compound, symmetry, method, result, expt.
K₂AgCl₂F₂, Cmce, DFT-r2SCAN, average Bader volume of K 20.2 Å³; average Bader volume of Ag 15.1 Å³; average Bader volume of Cl 34.4 Å³; average Bader volume of F 14.7 Å³, -
intermetallic W₂Co₃Ir₃, Pm, DFT-r2SCAN, second-order elastic constant C44 133 GPa; second-order elastic constant C55 161 GPa; second-order elastic constant C66 120 GPa; second-order elastic constant C15 6.6 GPa; second-order elastic constant C25 23.1 GPa; second-order elastic constant C35 -26.1 GPa, -
LiHo₃Ge₂O₈F₂, C2/c, DFT-r2SCAN, second-order elastic constant C44 66.0 GPa; second-order elastic constant C55 75.4 GPa; second-order elastic constant C66 68.2 GPa; second-order elastic constant C15 -7.1 GPa; second-order elastic constant C25 -18.9 GPa; second-order elastic constant C35 -7.3 GPa, -
YMgCu10, Pmmm, DFT-r2SCAN, formation energy -0.10 eV per atom, -
Tl₂AuCl₄ (thallium gold chloride), P4/mmm, r²SCAN+rVV10, energy separation to the next valence band of the same spin 0.30 eV, -
Ca3Ga2Sb4, Pnnm, r²SCAN+rVV10, calcium 3d density of states at the Fermi energy per eV per calcium atom 0.007; gallium 4s density of states at the Fermi energy per eV per gallium atom 0.014; gallium 4p density of states at the Fermi energy per eV per gallium atom 0.006; antimony 5s density of states at the Fermi energy per eV per antimony atom 0.002; antimony 5p density of states at the Fermi energy per eV per antimony atom 0.013, -
Ca2Pt4Al3Ge, P-4m2, DFT-r2SCAN, imaginary part of the interband dielectric function at 0.5 eV 96; imaginary part of the interband dielectric function at 0.75 eV 53; imaginary part of the interband dielectric function at 1 eV 32; imaginary part of the interband dielectric function at 1.25 eV 34; imaginary part of the interband dielectric function at 1.5 eV 22; imaginary part of the interband dielectric function at 2 eV 15, -
GdOs₂Si₂ (gadolinium osmium silicide), I4/mmm, DFT-r2SCAN, elastic shear modulus 90.9 GPa; Young's modulus (Y) 231 GPa; Poisson ratio 0.27; crystal density 11.7 g/cc; bulk modulus 171 GPa; universal anisotropy index A^U 0.17, -
Na₂CaPbF₆ (sodium calcium lead fluoride), R3, DFT-r2SCAN, shortest Na–F distance 2.22 Å; shortest Ca–F distance 2.27 Å; shortest Pb–F distance 2.45 Å, -
Cs4AmO6, R-3c, DFT-HSE06, calculated minimum direct band gap 2.45 eV, -
AsS2, P-1, r²SCAN+rVV10, formation energy -0.07 eV per atom, -
AcOF, R3̄m, DFT-r2SCAN, hole eff. mass (ab plane) 1.4 mₑ, -
Rb₂NaSrCl₅ (rubidium sodium strontium chloride), Cmc2₁, r²SCAN+rVV10, hole mass parallel to the c-axis 12 mₑ; m_h* along a 13 mₑ, -
SrCaZrTiO₆, F4̄3m, DFT-HSE06, calculated minimum direct band gap 4.02 eV; calculated E_gap with SO coupling 4.00 eV, -
Ba₃PdAs₄ (barium palladium arsenide), Immm, r²SCAN+rVV10, imaginary part of the interband dielectric function at 0.5 eV 4.9; imaginary part of the interband dielectric function at 0.75 eV 4.1; imaginary part of the interband dielectric function at 1 eV 3.9; imaginary part of the interband dielectric function at 1.25 eV 8.8; imaginary part of the interband dielectric function at 1.5 eV 12; imaginary part of the interband dielectric function at 2 eV 8.8, -
Sr₂Cu₃O₂Se₂, I4/mmm, DFT-HSE06, maximum absolute local magnetic moment on Cu (atomic-sphere integration) 0.67 Bohr magnetons, "ordered moment = 0.39 μB (for Cu, 1.7 K, powder neutron diffraction)"
intermetallic LaNi₂Al₅, Immm, DFT-r2SCAN, La-site V_zz 13.4 ×10²¹ V/m²; quadrupole asymmetry parameter for lanthanum 0.02; magnitude of C_Q(La) 66.6 MHz; highest NQR transition frequency for La 14.3 MHz; Ni-site V_zz 1.73 ×10²¹ V/m²; quadrupole asymmetry parameter for nickel 0.66, -
NaEuPS₄, P2₁/m, DFT-r2SCAN, crystal density 3.27 g/cc, -
CeTiAsO₂, Cmcm, DFT-r2SCAN, density of states at the Fermi level 0.67 per eV per atom, -
Zn6O(BO3)3(OH), R3c, DFT-r2SCAN, cell volume per atom 11.9 Å³ per atom, -
TlCdCrF₆ (thallium cadmium chromium fluoride), Imma, r²SCAN+U, 6s-projected electron count per Tl site in the occupied bands 1.9; band center ε_6s − E_VBM of occupied Tl states -2.41 eV; 6p-projected electron count per Tl site in the occupied bands 0.3; band center ε_6p − E_VBM of occupied Tl states -3.56 eV; 4d-projected electron count per Cd site in the occupied bands 10; band center ε_4d − E_VBM of occupied Cd states -6.59 eV, -
Sr3Al2Ge4, C2/m, DFT-r2SCAN, L* value 69; a* value 0.00; b* (CIELAB color) -4; metric chroma C*_ab 4, -
Fe₂(C₂O₄)(HPO₄)₂·2H₂O, P1̄, r²SCAN+U+rVV10, second-order elastic constant C44 36.0 GPa; second-order elastic constant C55 16.1 GPa; second-order elastic constant C66 20.4 GPa; second-order elastic constant C14 6.5 GPa; second-order elastic constant C15 5.0 GPa; second-order elastic constant C16 -1.0 GPa, -
Sr₂Ca(AsO₄)₂, R3̄m, DFT-r2SCAN, dE_g/dP 64.7 meV/GPa; calculated change in band gap per unit volumetric strain -6.13 eV; calculated rate of change of the minimum vertical gap with the natural logarithm of volume -5.17 eV; bulk modulus 94.7 GPa, -